Computed values

Calculations on Y2O2Se (space group I4/mmm) with hybrid DFT (HSE06) yield a lattice parameter a of 3.813 Å, a cell length c of 12.07 Å, a mass per unit volume of 5.462 g/cm^3, an avg. NN distance r_NN of 2.427 Å and an average distance between Y and its 4 nearest neighbours of 2.209 Å.
With DFT (r2SCAN), we obtain for a Ga-for-Si substitution (GaSi) in ZrCoSi (space group Pnma) (substitution level 1/8) a lattice parameter a of 6.467 Å, a lattice parameter b of 3.871 Å, a cell length c of 7.068 Å, an avg. dopant–NN distance (9 neighbors) of 2.634 Å and a volume change per atom of 0.774 %.
As measured, InS (Pnnm) has a = 4.443, b = 10.642, c = 3.94 Å (diffraction, on the paper's own axes). Calculations on orthorhombic indium monosulfide with DFT (PBEsol) yield a lattice parameter a of 4.367 Å, a lattice parameter b of 10.70 Å and a cell length c of 3.949 Å.
With DFT (r2SCAN), we obtain for a Sb-for-Ge substitution (SbGe) (site 1 of 5) in Sn₅Ge₅Si₂ (space group P3m1) (substitution level 1/15) a lattice parameter a of 4.250 Å, a cell length c of 21.23 Å, an avg. dopant–NN distance (4 neighbors) of 2.829 Å and a volume change per atom of 1.550 %.
With DFT (r2SCAN), we obtain for a Pb-for-Cu substitution (PbCu) in stannite copper cadmium tin selenide (substitution level 1/8) a lattice parameter a of 5.940 Å, a cell length c of 11.70 Å, an avg. dopant–NN distance (4 neighbors) of 2.895 Å and a volume change per atom of 5.090 %.
With DFT (PBEsol), we obtain for a Mo-for-Fe substitution (MoFe) (next to 4 Al and 10 Fe) in triiron aluminide (Fe₃Al) (space group P4/mmm) (substitution level 1/24) a lattice parameter a of 2.847 Å, a cell length c of 5.587 Å, an avg. dopant–NN distance (14 neighbors) of 2.647 Å and a volume change per atom of -1.984 %.
With DFT (PBEsol), we obtain for Ca₃Au₂Ga₇ (space group C2/m) a lattice parameter a of 9.592 Å, a lattice parameter b of 5.536 Å and a cell length c of 9.293 Å.
As measured, ZrCuGeAs (P4/nmm) has a = 3.716, c = 9.564 Å (single crystal, single-crystal X-ray diffraction). With DFT (r2SCAN), we obtain for ZrCuGeAs (space group P4/nmm) a lattice parameter a of 3.710 Å, a cell length c of 9.688 Å, a mass per unit volume of 7.528 g/cm^3, an avg. NN distance r_NN of 2.609 Å and an average distance between Ge and its 8 nearest neighbours of 2.746 Å.
Calculations on an In-for-Ge substitution (InGe) (9-fold site) in NiCo₂Ge₂ (space group Pmma) (substitution level 1/12) with DFT (r2SCAN) yield a lattice parameter a of 4.959 Å, a lattice parameter b of 3.761 Å, a cell length c of 6.673 Å, an avg. dopant–NN distance (9 neighbors) of 2.590 Å and a volume change per atom of 1.735 %.
Calculations on a Co-for-Ir substitution (CoIr) in Ta₄Ir (space group I4/m) (substitution level 1/5) with DFT (r2SCAN) yield a lattice parameter a of 7.174 Å, a cell length c of 3.311 Å, an avg. dopant–NN distance (8 neighbors) of 2.769 Å and a volume change per atom of -0.703 %.
Calculations on In₃Al₃As₄Sb₂ (space group C222) with DFT (PBEsol) yield a lattice parameter a of 6.033 Å, a lattice parameter b of 18.03 Å and a cell length c of 6.024 Å.
With r2SCAN+D3(BJ), we obtain for AcBr₂I (space group Cmcm) a lattice parameter a of 4.769 Å, a lattice parameter b of 12.13 Å and a cell length c of 9.425 Å.
Calculations on cinnabar-type mercury selenide (space group P3₂21) with r2SCAN+rVV10 yield a lattice parameter a of 4.301 Å and a cell length c of 9.809 Å.
With DFT (PBEsol), we obtain for P substituting for O (site 1 of 3) in WAlO4 (space group C2/m) (12.5% P) a lattice parameter a of 9.730 Å, a lattice parameter b of 5.820 Å, a cell length c of 4.922 Å, an avg. dopant–NN distance (3 neighbors) of 2.311 Å and a volume change per atom of 15.61 %.
Calculations on Cs substituting for Ba (14-fold site) in Ba3Ag2 (space group R-3) (1 in 18) with DFT (r2SCAN) yield a lattice parameter a of 10.51 Å, a cell length c of 19.52 Å, an avg. dopant–NN distance (14 neighbors) of 3.946 Å and a volume change per atom of 0.274 %.
With hybrid DFT (HSE06), we obtain for K2HSBr (space group P21/m) a lattice parameter a of 6.660 Å, a lattice parameter b of 4.860 Å and a cell length c of 9.060 Å.